Task: estimate the HSE06 result for monoclinic KNaAg2C4N4 (space group P2/m, No. 10) (at 8 GPa).
Answer: theoretical E_g (direct) 3.645 eV

Q: What does PBEsol give for tetragonal SrHg2Ga2 (space group I4/mmm, No. 139)?
A: The V/N is 23.5 Å^3/atom.

Task: estimate the PET-OMAD-S (machine-learned potential) result for orthorhombic Ru2PtAl3 (space group Cmmm, No. 65) (at 3 GPa).
Answer: softest optical mode frequency at q = 0 (negative if unstable) 117.3 cm^-1

Task: estimate the LDA result for orthorhombic Mo2PtNi (space group Pmmm, No. 47).
Answer: V/N 13.6 Å^3/atom

Task: estimate the r²SCAN+rVV10+SOC result for orthorhombic Ti3Pt2PdCu2Al (space group Amm2, No. 38).
Answer: density of states N(E) averaged over approximately E_F ± 0.2 eV 0.854 states/eV per atom

Task: estimate the HISS result for triclinic BaCaGe4O10 (space group P1, No. 1).
Answer: theoretical electronic band gap 5.27 eV

Q: What does PET-OMat-S+D3(BJ) (machine-learned potential) give for defect stannite ZnGa2Se4 (space group I-42m)?
A: The E_f is -0.62 eV per atom.

Q: What does PBEsol give for orthorhombic Ba3SrO8 (space group Imm2, No. 44)?
A: The orientationally averaged effective hole mass (harmonic average) is 2.144 m0, the G_Hill is 14.51 GPa, the Young's modulus (Voigt–Reuss–Hill average) is 39.52 GPa, the maximum phonon frequency at Γ (simulation cell) is 904.5 cm^-1, the VRH Poisson's ratio is 0.362 and the longitudinal wave speed c_L in a polycrystal is 3.872 km/s.

Task: estimate the HSEsol result for BNbO4 (space group F-43m).
Answer: theoretical electronic band gap 6.03 eV

Task: estimate the GW (G0W0@HSE06) result for tetragonal ZnCdHg2S4 (space group I-4, No. 82).
Answer: theoretical electronic band gap 1.60 eV

Q: What does HSE06 give for Nb3In (space group Pm-3n) (-0.5% biaxial strain in the (110) plane)?
A: The theoretical electronic band gap is 0.00 eV.
Experimentally, unstrained Nb3In (Pm-3n) has a band gap of 0 eV (a metal, no gap).

Q: What does r²SCAN give for chalcopyrite ZnGeSb2 (space group I-42d, No. 122) (-1.5% biaxial strain in the (001) plane)?
A: The V/N is 28.0 Å^3/atom.